First-principles data

With DFT (PBE), we obtain for cubic TaBaO3 (space group #221) an average volume per atom of 13.9 Å³/atom. Calculations on the (100) surface plane of ferroelectric orthorhombic hafnium oxide (5.3 Å film) with DFT (PBE) yield a conduction band minimum below the vacuum level of 3.22 eV. Experimentally, HfO2 (phase not stated) has an electron affinity of 2.5 eV. With B3LYP, we obtain for Se substituting for S in LaCuOS (space group P4/nmm) (1 in 8) a computed max. energy gap near EF of 3.334 eV and a computed energy gap between occupied and unoccupied states of 3.334 eV. Measurements on undoped LaCuOS (ZrCuSiAs type, P4/nmm) find a band gap of 3.1 eV (direct). Calculations on the Cl_i^0 defect in tetragonal Y2PCl3 (space group #123) (24-atom cell) with DFT (r2SCAN) yield a largest displacement of a host atom of 0.400 angstrom. With DFT (PBEsol), we obtain for cubic PdKCsF6 (space group #216) a mass density of 3.985 g/cm^3, a mean nearest-neighbor separation of 2.183 angstrom, a lattice parameter along the a axis of 8.681 angstrom, a Cs–neighbour distance averaged over the 12 closest atoms of 3.079 angstrom and a K–neighbour distance averaged over the 12 closest atoms of 3.079 angstrom. Calculations on a neutral O interstitial in B-type Sc2O3 (space group C2/m) (30-atom cell) with DFT (r2SCAN) yield a computed max. energy gap near EF of 4.052 eV and a computed energy gap between occupied and unoccupied states of 4.052 eV. In experiments on undoped Sc2O3 (Ia-3), the band gap is 6.0 eV (approximate). Calculations on the (010) surface plane of orthorhombic Sr2LiGe3 (space group #58) (11.7 Å film) with DFT (PBEsol) yield an electron work function of 2.50 eV. With DFT (PBEsol), we obtain for the Zr_Ti defect in orthorhombic TiHfGe2Si2 (space group #22) (1 in 6) an energy of substitution of -0.28 eV. With DFT (PBE), we obtain for a 2D slab of Sn3GeTe2S2Se4 a DOS near EF (about ±0.4 eV) of 0.233 states/eV per atom. With SevenNet-l3i5 (machine-learned potential), we obtain for the Ga_In defect in wurtzite indium nitride (1 in 18) an energy of substitution of -0.87 eV. With DFT (r2SCAN), we obtain for a 2D slab of tungsten disulfide a computed max. energy gap near EF of 2.083 eV and a computed energy gap between occupied and unoccupied states of 2.083 eV. Calculations on the (110) surface plane of zinc-blende aluminum antimonide (4.4 Å film) with DFT (LDA) yield a computed Eg (direct) of 1.593 eV. Experiment gives bulk AlSb (F-43m) a smallest direct gap of 2.3 eV.